Au₂PSe₄ (I4̄2m)
functional: GGA-PBEsol
DOS near E_F (about ±0.2 eV): 0.666 states/eV per atom
Voigt–Reuss–Hill shear modulus: 7.53 GPa
E_Hill: 21.05 GPa
C11: 37.21 GPa
C12: 27.75 GPa
C13: 33.67 GPa

C15 TiCo₂ (Fd3̄m), (110) in-plane biaxial strain of +1%
functional: r²SCAN
mass density: 7.637 g/cm³
mean nearest-neighbour distance: 2.456 angstrom
minimum first-shell distance around Ti: 2.719 angstrom
longest center-to-vertex distance in the Ti coordination polyhedron: 2.871 angstrom
ε_zz (z normal to the (110) plane): -0.721 %

beta-W-type Nb₃In, pressurized to 6 GPa
functional: optB88-vdW
DOS near E_F (about ±0.2 eV): 1.520 states/eV per atom

wurtzite aluminum nitride, +1% [0001] uniaxial strain
functional: revTPSS
E_strain: 1.005 meV/atom
uniaxial stress (tension positive): 3.228 GPa

CaLiAuAl (Cmc2₁)
functional: GGA-PBEsol
remark: without LO-TO splitting
maximum zone-center phonon frequency (no LO-TO splitting): 371 1/cm

SrW₂Si₂C (P4/mmm)
functional: SOGGA11
lowest optical phonon frequency at Γ (imaginary shown as negative): 117.1 1/cm

ordered Sr₂Al₀.₅Ga₁.₅O₅ (Fmm2)
functional: GGA-PBEsol
formation energy: -2.53 eV/atom

Fe₃CoMn₂ (P4/mmm), pressurized to 5 GPa
functional: GGA-PBEsol
remark: doubtful
spin polarization near the Fermi level: -12.28 %
largest local spin magnetic moment μ_spin: 1.488 μ_B

Zr₃C₂As (P6₃/mmc)
functional: PET-OMat-S (machine-learned potential)
Voigt–Reuss–Hill shear modulus: 109.9 GPa
E_Hill: 272.1 GPa
C11: 297.5 GPa
C12: 93.69 GPa
C13: 120.3 GPa
C33: 299.5 GPa

Zr₂NiIn (P4/mmm)
functional: HISS
lowest optical phonon frequency at Γ (imaginary shown as negative): 86.01 1/cm

Ti₂Ag (I4/mmm), uniaxial [100] strain of +2%, laterally clamped
functional: LDA
remark: without LO-TO splitting
maximum zone-center phonon frequency (no LO-TO splitting): 289 1/cm

RbZnAs (P6̄m2)
functional: r²SCAN
formation energy: -0.58 eV/atom

BaTi₂O₅ (barium dititanate) (C2)
functional: r²SCAN
remark: without LO-TO splitting
maximum zone-center phonon frequency (no LO-TO splitting): 886 1/cm
lab value: highest zone-centre phonon 881.5 cm⁻¹ (confocal Raman)

ordered HfS₁.₂₅Te₀.₇₅ (Pm), +1.6% [100] uniaxial strain
functional: MVS
theoretical energy band gap: 0.26 eV

Ti₂Rh₂Co₃Ni (Fmmm)
functional: HISS
mean atomic volume: 11.9 A^3/atom

LaHCl₂ (R3m)
functional: PBEsol+D3
mean atomic volume: 21.1 A^3/atom